Sc3MgO [Pm-3m] by r²SCAN => theoretical electronic band gap 0.00 eV
Al5GaInP7 [R3m], (0001) biaxial strain, ε = -1% by HSE => theoretical electronic band gap 1.66 eV
NbAlCa2O6 [Fm-3m] by BEEF-vdW => theoretical electronic band gap 3.04 eV
barium dititanate [Pnma], (100) biaxial strain, ε = +1.5% by evGW@r²SCAN => theoretical electronic band gap 5.53 eV; vs lab value: unstrained BaTi2O5 (C2): band gap = 3.4 eV (single crystal, optical absorption edge)
face-centered cubic zirconium by r²SCAN => theoretical electronic band gap 0.00 eV; vs lab value: Zr (phase not stated): band gap = 0 eV (a metal, no gap)
B2 CoGa [Pm-3m] by AM05 => theoretical electronic band gap 0.00 eV
Ca2NiN2 [C2/m], +1% uniaxial strain along [010], other dimensions held by HISS (remark: doubtful) => theoretical electronic band gap 0.90 eV
Cd2RbCsSbAs [Imm2] by HISS => theoretical electronic band gap 0.67 eV
AlAsS2 [P2/c], under 1.5 GPa by vdW-DF3-opt2 => theoretical electronic band gap 0.00 eV
SnBiPS6 [R3], (0001) biaxial strain, ε = +1.5% by rev-vdW-DF2 => theoretical electronic band gap 0.33 eV
Sn2InAl2PtSr3 [Amm2] by DFT-LDA => theoretical electronic band gap 0.00 eV
antiperovskite TlY3C by rSCAN => theoretical electronic band gap 0.00 eV
Al3Zr2 [Fdd2], (001) plane strained biaxially by -3%, remaining dimensions unchanged by r²SCAN => theoretical electronic band gap 0.00 eV
C24H15F6O8PS8 [P-1] by HSE06+D3 => theoretical electronic band gap 0.34 eV
stannite Cu2ZnGeS4 [I-42m], +1.5% shear strain between [001] and [100] by HSE => theoretical electronic band gap 1.68 eV; vs lab value: unstrained Cu2ZnGeS4 (stannite, I-42m): band gap = 2.25 eV (300 K, direct)
Mg3Y2Lu2Co2 [C2/m], C2/m order with 75% unlike pairs by GGA-PBEsol => theoretical electronic band gap 0.00 eV
Al4CuNi2 [R3m] by HSE => theoretical electronic band gap 0.00 eV
SnFeAgSe4 [Imma], (001) plane strained biaxially by +2%, remaining dimensions unchanged by GGA-PBEsol => theoretical electronic band gap 0.00 eV
Re2Nb2S7Te [Pm], uniaxially strained by +1.5% along [010] by HSE06+D3 => theoretical electronic band gap 0.96 eV
B35 iron germanide, uniaxially strained by +3% along [0001] by DFT-LDA => theoretical electronic band gap 0.00 eV; vs lab value: unstrained FeGe (hexagonal kagome (CoSn type), P6/mmm): band gap = 0 eV (metallic, no gap)
Au3NiTi4 [P4/mmm] by PBEsol+DMFT => theoretical electronic band gap 0.00 eV
AlIn5B2N8 [P3m1], under 3 GPa by DFT-LDA => theoretical electronic band gap 0.00 eV
Sn2IrRhBa [I-4m2], (100) biaxial strain, ε = +2.4% by SCAN => theoretical electronic band gap 0.00 eV
KRbTe5 [Cm] by N12 => theoretical electronic band gap 0.28 eV